Calculated properties

H6Na3O7Ta (R3), (0001) in-plane biaxial strain of +1.6%; HSE; calculated Eg (direct) 6.147 eV
InN (F-43m); HSE03; calculated Eg (direct) 0.234 eV; vs lab value: band gap = 0.61 eV (zincblende, direct)
SrHfO3 (R3m); WC; calculated Eg (direct) 4.214 eV; vs lab value: SrHfO3 (Pnma): band gap = 6.1 eV (film, spectroscopic ellipsometry)
cubic SrTiO3 (Pm-3m), +1.5% uniaxial strain along [111], other dimensions held; GW (G0W0@PBE); calculated Eg (direct) 3.662 eV; vs lab value: unstrained SrTiO3 (perovskite, Pm-3m): smallest direct gap = 3.75 eV (ellipsometry)
GeSi2 (Imma), under 6 GPa pressure; GW (G0W0@PBEsol); calculated Eg (direct) 1.333 eV
GeHf3O8 (P-43m), (111) in-plane biaxial strain of +1%; HSE06@PBE; calculated Eg (direct) 6.185 eV
Ga3PAs2 (P3m1), at 6 GPa; GLLB-SC; calculated Eg (direct) 1.319 eV
Ga3InN4 (P63mc), [1-100]–[0001] shear strain: +3.38%; GLLB-SC; calculated Eg (direct) 2.134 eV; vs lab value: Ga3InN4 (alloy, P63mc): band gap = 2.55 eV (film, 105 nm, 295 K, optical transmission)